NbO2 [P21/c] | r²SCAN | calculated least direct gap 0.81 eV
ScCrTe6 [No. 148] | HSE06 | calculated least direct gap 0.96 eV
Ba(BF4)2 [No. 12] | PBE | calculated least direct gap 8.08 eV
Ca2PbF6 [No. 174] | HSE06 | calculated least direct gap 5.26 eV | density 5.54 g/cm³ | energy above competing phases 65 meV/atom
MnB2O4 [No. 98] | r2SCAN+U+rVV10 | calculated least direct gap 3.97 eV
K2NaBP2 [No. 12] | HSE06 | calculated least direct gap 2.60 eV
CsPSO6 [No. 11] | HSE06 | calculated least direct gap 7.07 eV
RbLiSe [No. 129] | HSE06 | calculated least direct gap 3.45 eV
Tl3AsSe3 [No. 160] | PBE | calculated least direct gap 1.46 eV
Zr2ICl5 [No. 38] | HSE06 | calculated least direct gap 0.99 eV
AgRhF4 [No. 113] | HSE06 | calculated least direct gap 2.92 eV
Hg3SnF6 [No. 12] | HSE06 | calculated least direct gap 3.18 eV
Cd4Br3Cl5 [No. 164] | HSEsol | calculated least direct gap 4.40 eV | density 4.23 g/cm³ | energy above competing phases 2 meV/atom
AcAlCl6 [No. 81] | r2SCAN+rVV10 | calculated least direct gap 5.29 eV
Li2CoSiO4 [I-4] | r2SCAN+U | calculated least direct gap 3.87 eV
Te2SO7 [No. 31] | HSE06 | calculated least direct gap 4.65 eV
vacancy-ordered double perovskite Cs2TiBr6 | HSE06 | calculated least direct gap 2.73 eV
TaRuP [No. 216] | HSE06 | calculated least direct gap 2.29 eV
AlP [No. 220] | HSE06 | calculated least direct gap 1.78 eV; vs expt.: AlP (zincblende, F-43m): smallest direct gap 3.62 eV (298 K)
Rb2CuCl4·2H2O [No. 136] | r2SCAN+rVV10 | calculated least direct gap 1.64 eV
Cs2KCd3P3 [No. 189] | r2SCANh | calculated least direct gap 1.10 eV | density 4.32 g/cm³
GaAlCl4 [No. 52] | HSE06 | calculated least direct gap 5.41 eV
LaTaON2 [No. 46] | HSE06 | calculated least direct gap 2.48 eV | density 9.12 g/cm³; vs expt.: LaTaON2 (alloy, Imma): band gap 2.0 eV (optical measurement)
As2O3 [No. 9] | HSE06 | calculated least direct gap 5.35 eV; vs expt.: As2O3 (monoclinic, P21/c): band gap 4.0 eV
Ba2CuCrO6 [No. 3] | r2SCAN+U | calculated least direct gap 0.70 eV
Ba2TiO4 [No. 11] | PBE | calculated least direct gap 4.25 eV
AcAuSn [F-43m] | HSE06 | calculated least direct gap 0.12 eV
K4CdBr6 [No. 229] | HSE06 | calculated least direct gap 4.85 eV
Rb2Hg3S4 [No. 72] | HSE06 | calculated least direct gap 2.78 eV
defect chalcopyrite CdIn2Se4 [No. 82] | HSE06 | calculated least direct gap 1.87 eV; vs expt.: smallest direct gap 1.49 eV (β, absorption edge)
YCrVO7 [No. 1] | r2SCAN+U | calculated least direct gap 2.51 eV
Ra2TiPoO6 [No. 99] | r2SCANh | calculated least direct gap 3.16 eV | density 8.47 g/cm³ | energy above competing phases 0 meV/atom